First-principles data

HfZr2Pt4Sb4 in I-42m, no. 121 by GGA-PBEsol -> calculated E_gap 0.83 eV
KScRu2O6 in P4/mmm, no. 123, at 12 GPa by LDA (VWN) -> calculated E_gap 0.00 eV
Mn2Ni3Ge in P6_3/mmc, no. 194 by HSE -> calculated E_gap 0.00 eV
ZrCo2Si2 in I4/mmm by PBEsol+DMFT -> calculated E_gap 0.00 eV
Ag2CdSiS3Te in Pm, no. 6 by r2SCAN0 -> calculated E_gap 2.37 eV
Ba2Nb5O9 in P4/mmm, no. 123, +0.75% biaxial strain in the (100) plane by r2SCAN+D3(BJ)+SOC -> calculated E_gap 0.00 eV
awaruite (Ni3Fe) by MS2 -> calculated E_gap 0.00 eV
Pt2Cu3 in R-3m, no. 166 by HSE12s -> calculated E_gap 0.00 eV
CdSnSeTe in P6_3mc, no. 186 by HSE -> calculated E_gap 0.79 eV
SrMnBi2 in I-4m2, no. 119, at 3 GPa by GGA-PBEsol -> calculated E_gap 0.00 eV
Mn2AlB2 MAB phase in Cmmm, no. 65, spins parallel by HSE -> calculated E_gap 0.00 eV; vs measured: Mn2AlB2 (Cmmm): band gap = 0 eV (metallic, no gap)
Mg2HgZnS4 in Cm, no. 8, +3% biaxial strain in the (010) plane, other dimensions held by GLLB-SC -> calculated E_gap 2.35 eV
beta1-Cu3Al, -0.5% uniaxial strain along [111] by HSE -> calculated E_gap 0.00 eV
HgZn4SeTe4 in Cm, no. 8, at 4.5 GPa by HSE -> calculated E_gap 1.62 eV
MgScPt4Ga2 in Amm2 by optB88-vdW -> calculated E_gap 0.00 eV
Li3AsS3Te in R3m, no. 160 by r2SCAN0 -> calculated E_gap 3.28 eV
YScO4 in Cm, +1% biaxial strain in the (001) plane by DD-r2SCANH -> calculated E_gap 6.17 eV
Na3AuTe2 in I4132, +3.6% uniaxial strain along [111], other dimensions held by HSE -> calculated E_gap 2.85 eV
thortveitite-type Lu2Si2O7 by HSE -> calculated E_gap 6.52 eV; vs measured: optical gap = 7.15 eV (10 K, exciton peak in synchrotron VUV luminescence excitation)
Cs3RbK2P2 in P3m1, no. 156 by HSE -> calculated E_gap 0.68 eV
Sn7SiC4 in P3m1, no. 156 by GGA-PBEsol -> calculated E_gap 0.00 eV
UGeSe in I4/mmm, no. 139, +1.5% uniaxial strain along [001] by HSE -> calculated E_gap 0.00 eV
Cu3Nb2S8 in P-3m1, on the lattice of Pd3Nb2S8 by rVV10 -> calculated E_gap 0.00 eV
Na2CaHfTe4 in P2/m, no. 10, +2% biaxial strain in the (010) plane by r2SCAN+D3(BJ)-ATM -> calculated E_gap 0.44 eV
FeIrPtGa in F-43m, no. 216 by GGA-PBEsol -> calculated E_gap 0.00 eV
C4H7I2NS2 in Cc, no. 9, +0.8% uniaxial strain along [010] by LDA -> calculated E_gap 2.13 eV
BiWN3 in R3c by DD-RSH-CAM -> calculated E_gap 1.67 eV
C12O12Ru4S4 in I-43m, no. 217, at 3 GPa by DD-r2SCANH -> calculated E_gap 4.45 eV
CuAl2S3I in Cm, no. 8 by HSE03 -> calculated E_gap 2.60 eV
CsScH2P2O8 in P2_1/c, no. 14, +3% uniaxial strain along [100] by HSEsol+SOC -> calculated E_gap 6.93 eV
C4H7BrAtNS2 in Cc, no. 9 by HLE16 -> calculated E_gap 2.47 eV
RbAsCl4 in C2 by HSE -> calculated E_gap 4.11 eV